DFT results

## B2 NiAl
EAM (force field) results
Voigt–Reuss–Hill shear modulus: 24.30 GPa
Young's modulus (Voigt–Reuss–Hill average): 67.42 GPa
C11: 104.2 GPa
C12: 97.28 GPa
C44: 65.41 GPa
νH: 0.387
expt.: shear modulus = 71.5 GPa (B2, 298 K), Young's modulus = 206 GPa (B2), C11 = 212 GPa (B2, single crystal, 298 K), C12 = 135.4 GPa (single crystal), C44 = 112 GPa (B2, single crystal, 298 K), Poisson's ratio = 0.313 (polycrystal, 295 K)

## CuNiAl3 (P3m1)
EAM (force field) results
Voigt–Reuss–Hill shear modulus: 10.78 GPa
Young's modulus (Voigt–Reuss–Hill average): 31.07 GPa
C11: 104.9 GPa
C12: 98.49 GPa
C13: 64.25 GPa
C33: 125.4 GPa

## NaCl-type CdS
WC results
Voigt–Reuss–Hill shear modulus: 38.36 GPa
Young's modulus (Voigt–Reuss–Hill average): 100.7 GPa
C11: 166.0 GPa
C12: 51.50 GPa
C44: 29.18 GPa
νH: 0.313
expt.: CdS (P63mc): Young's modulus = 45 GPa, Poisson's ratio = 0.364 (isotropic average of measured elastic constants); CdS (hexagonal, P63mc): shear modulus = 15 GPa (293 K, polycrystal average from single-crystal data)

## ordered Ta₀.₂₅Nb₀.₇₅N (P-6m2)
PET-OMAD-S (machine-learned potential) results
Voigt–Reuss–Hill shear modulus: 192.8 GPa
Young's modulus (Voigt–Reuss–Hill average): 476.7 GPa
C11: 527.6 GPa
C12: 176.4 GPa
C13: 156.1 GPa
C33: 696.5 GPa